Simulation summary

SevenNet-0 (machine-learned potential) predicts that In2GaAlSe6 (space group P-6m2) has a bulk modulus of 54 GPa.

GGA-PBEsol gives AlAsO$_4$ (aluminium arsenate) (space group I-4, tetragonal) (-0.8% biaxial strain in the (001) plane) an energy relative to the unstrained cell of 0.388 meV/atom and a mean in-plane stress, positive in tension of -0.247 GPa.

PET-OMat-S (machine-learned potential) gives PdSn$_4$ (space group Ccce, orthorhombic) (-0.75% biaxial strain in the (100) plane) an energy relative to the unstrained cell of 0.892 meV/atom and a mean in-plane stress, positive in tension of -0.716 GPa.

PBEsol+D3(BJ) gives rutile germania a volume of 9.4 Å³ per atom. In experiments on GeO2 (P42/mnm), the volume is 9.26 Å³/atom (diffraction).

GFN1-xTB (tight binding) gives body-centered cubic tin (at 0.5 GPa) a volume of 19.5 Å³ per atom. Measurements on Sn (I41/amd) at ambient pressure find a volume of 27.06 Å³/atom (298 K, diffraction).

EAM (force field) gives Ni3Cu3Al2 (space group P-4m2) (-1.5% biaxial strain in the (110) plane, other dimensions held) an energy relative to the unstrained cell of 2.642 meV/atom and a mean in-plane stress, positive in tension of -2.260 GPa.

GGA-PBEsol gives CaMn4O8 (space group R-3m) (-0.5% biaxial strain in the (0001) plane) a density of states within about 0.4 eV of the Fermi level of 0.382 states/eV per atom, a spin polarisation near the Fermi level of -98.98 %, a largest spin moment on one atom of 2.116 μB, an energy relative to the unstrained cell of 0.640 meV/atom and a mean in-plane stress, positive in tension of -1.651 GPa.

MACE-MPA-0+D3(BJ) (machine-learned potential) predicts that Sc$_2$BiAlO$_6$ (space group R3, rhombohedral) has a formation energy of -2.99 eV per atom.

WC predicts that MgGeFe4O8 (space group F-43m) (spins alternating (001) planes) has a density of states within about 0.4 eV of the Fermi level of 0.631 states/eV per atom and a largest spin moment on one atom of 3.730 μB.

GGA-PBE gives Ba$_2$ZrPbO$_6$ (space group P4/mmm, tetragonal) a volume of 16.0 Å³ per atom.

GGA-PBE gives Cd$_3$SeTe$_2$ (space group Imm2, orthorhombic) a bulk modulus of 38 GPa.

r²SCAN predicts that AlN (aluminum nitride) (on the lattice of GaN) (remark: without LO-TO splitting) has a highest zone-center phonon frequency of 673 cm⁻¹. Measurements on AlN (F-43m) find a highest zone-centre phonon of 646 cm⁻¹ (film, infrared spectroscopic ellipsometry).

SevenNet-0+D3(BJ) (machine-learned potential) gives ordered Mg$_{0.25}$Zn$_{0.75}$O (space group P3m1, trigonal) (-1% biaxial strain in the (10-10) plane) an energy relative to the unstrained cell of 1.268 meV/atom and a mean in-plane stress, positive in tension of -1.676 GPa.

GGA-PBE predicts that W2C (space group P-31m) (+3% biaxial strain in the (0001) plane, other dimensions held) has a density of states within about 0.2 eV of the Fermi level of 0.639 states/eV per atom, an energy relative to the unstrained cell of 47.61 meV/atom and a mean in-plane stress, positive in tension of 19.08 GPa.

MACE-MPA-0 (machine-learned potential) gives ordered Mg$_{0.375}$Cd$_{0.5}$Hg$_{0.125}$S (space group Pm, monoclinic) a lowest optical phonon at the zone centre (negative if imaginary) of 25.03 cm⁻¹.

r²SCAN predicts that ZrTi$_2$PdSi$_4$ (space group Pmmm, orthorhombic) has a density of states within about 0.2 eV of the Fermi level of 0.568 states/eV per atom.

r2SCAN+D3(BJ) gives In2SSe2 (space group P-3m1) (+1% biaxial strain in the (0001) plane) a strain normal to the (0001) plane of -0.762 %.

Stillinger-Weber (force field) predicts that ordered Cd$_{0.5}$Zn$_{0.5}$S (space group P3m1, trigonal) (-0.5% biaxial strain in the (0001) plane) has a volume of 22.0 Å³ per atom.

PET-OMAD-S (machine-learned potential) predicts that ordered Sn$_{0.8}$Ge$_{0.2}$S$_{0.6}$Te$_{0.4}$ (space group R3m, rhombohedral) has a volume of 25.3 Å³ per atom.

GGA-PBEsol predicts that ordered Ge$_{0.75}$Si$_{0.25}$ (space group P3m1, trigonal) (-1.5% biaxial strain in the (0001) plane) has a volume of 21.6 Å³ per atom.

GGA-PBE predicts that ZnO (zinc(II) oxide) (+1.2% uniaxial strain along [0001]) has a lowest optical phonon at the zone centre (negative if imaginary) of 92.66 cm⁻¹.

PET-OMat-S (machine-learned potential) predicts that Al$_6$N$_3$AsP$_2$ (space group P31m, trigonal) has a lowest optical phonon at the zone centre (negative if imaginary) of 137.9 cm⁻¹.

revPBE+D3(BJ) predicts that wurtzite gallium(III) phosphide (space group P6$_3$mc, hexagonal) (on the lattice of AlP) has a bulk modulus of 97 GPa. In experiments on unstrained GaP (zincblende, F-43m), the bulk modulus is 87.4 GPa (EXAFS).

GGA-PBEsol gives TlBiSe$_2$ (thallium bismuth selenide) (space group R-3m, rhombohedral) a volume of 28.8 Å³ per atom.

PET-OMAD-S (machine-learned potential) predicts that HfZrCN (space group P4/mmm, tetragonal) has a formation energy of -1.52 eV per atom.

MACE-MPA-0 (machine-learned potential) gives B2 nickel monoaluminide (+0.75% biaxial strain in the (001) plane) (remark: without LO-TO splitting) a highest zone-center phonon frequency of 272 cm⁻¹.

RPBE predicts that 6H-zinc(II) selenide (+3% uniaxial strain along [1-100]) has a mean electron effective mass of 0.11 electron masses. Measurements on unstrained ZnSe (F-43m) find an electron mass of 0.13 m_e.

GGA-PBEsol gives AgHg (space group Pm-3m, cubic) a density of states within about 0.2 eV of the Fermi level of 0.281 states/eV per atom, a mean Fermi velocity of 12.93 10⁵ m/s, an elastic constant C11 of 91.66 GPa, an elastic constant C12 of 92.19 GPa and an elastic constant C44 of 37.35 GPa.

HSE gives α-AgGaO2 (space group R-3m) a calculated band gap of 2.03 eV. Experiment gives it a band gap of 2.5 eV (3-layer polytype, powder, diffuse reflectance).

GGA-PBE gives RhAl$_3$ (space group Pm-3m, cubic) an elastic constant C44 of 42.77 GPa, a Poisson's ratio (Hill average) of 0.352, a longitudinal speed of sound in a polycrystal of 6.146 km/s, a transverse speed of sound in a polycrystal of 2.938 km/s and an elastic Debye temperature of 403.1 K.

GGA-PBEsol gives TiNbV$_2$N$_4$ (space group P3m1, trigonal) (-1.5% biaxial strain in the (0001) plane) a volume of 10.5 Å³ per atom.

GGA-PBEsol gives Zr$_2$WVO$_8$ (space group Cmmm, orthorhombic) (-1.5% biaxial strain in the (001) plane) a volume of 11.6 Å³ per atom.